Calculated properties

## Ag$_2$GeS$_3$ in Cmc2$_1$, No. 36
optB88-vdW results
theoretical bandgap: 0.51 eV
experiment: band gap = 1.98 eV (optical absorption edge)